Calculated properties

HSE06 predicts that In2S3 [R-3c] (remark: doubtful: it includes the strain energy of another functional's geometry) has a heat of formation of -0.62 eV/atom. When In2S3 (SOL-A) is measured, the formation enthalpy is -85 kcal/mol (298 K). SG4 gives Al5Ga [Cmmm] a heat of formation of 0.00 eV/atom. r²SCAN gives magnesium silicofluoride [Fm-3m] a heat of formation of -3.55 eV/atom. PET-OMat-S (machine-learned potential) gives InGaAl₂Sb₄ [I-4] a heat of formation of -0.13 eV/atom. HSE06 predicts that Na₂TiTeO₆ [R-3] has a heat of formation of -1.96 eV/atom. r²SCAN gives SrPbO₂ [Pmmn] a heat of formation of -2.01 eV/atom. LDA predicts that C₃Ge₂Si [P3m1] has a heat of formation of 0.18 eV/atom. HSE06 predicts that La₆Zn₄AlGa [I4/mmm] (remark: doubtful: it includes the strain energy of another functional's geometry) has a heat of formation of -0.40 eV/atom. rVV10 predicts that ZrAs₂O₆F₂ [P-3m1] has a heat of formation of -2.09 eV/atom. r²SCAN predicts that Cu₂NiSiSe₂Te₂ [C2] has a heat of formation of -0.18 eV/atom. HSE06 predicts that MnFeNi₄Cu₂N₂ [I4/mmm] (remark: not the ground state; doubtful) has a heat of formation of -0.17 eV/atom. SCAN gives Lu₂AlGaN₄ [C2/m] (remark: doubtful: it includes the strain energy of another functional's geometry) a heat of formation of -1.28 eV/atom. r²SCAN predicts that C15 RbBi₂ has a heat of formation of -0.34 eV/atom. MS-PBEl gives SrPdAg₄ [P-6m2] (remark: doubtful: it includes the strain energy of another functional's geometry) a heat of formation of -0.27 eV/atom. HSE06 predicts that MgPd5As [P4/mmm] has a heat of formation of -0.70 eV/atom. r2SCAN+D3(BJ)+SOC predicts that CuHg₂GaS₄ [I-42m] has a heat of formation of -0.51 eV/atom. PET-OMat-S (machine-learned potential) predicts that InNbCu₄ [F-43m] has a heat of formation of 0.11 eV/atom. vdW-DF-C09 gives CaAuZn₂Ge [I4mm] a heat of formation of -0.45 eV/atom. r²SCAN gives hexagonal Ge2Bi2Te5 [P-3m1] (remark: doubtful: it includes the strain energy of another functional's geometry) a heat of formation of -0.14 eV/atom. Experimentally, Ge2Bi2Te5 (P-3m1) has a formation enthalpy of -0.2418 eV/atom (powder, 298 K, EMF of concentration cells). vdW-DF2 predicts that Sr2GeS4 [P21/m] has a heat of formation of -1.61 eV/atom. HSE06 gives TaNb3C2As2 [P3m1] a heat of formation of -0.80 eV/atom. PBEsol gives CdSnSe2 [P4/mmm] a heat of formation of -0.45 eV/atom. LDA gives TiWC₂ [R3m] (remark: doubtful: it includes the strain energy of another functional's geometry) a heat of formation of -0.58 eV/atom. rSCAN predicts that AgRh₂Si [P4/mmm] has a heat of formation of -0.44 eV/atom.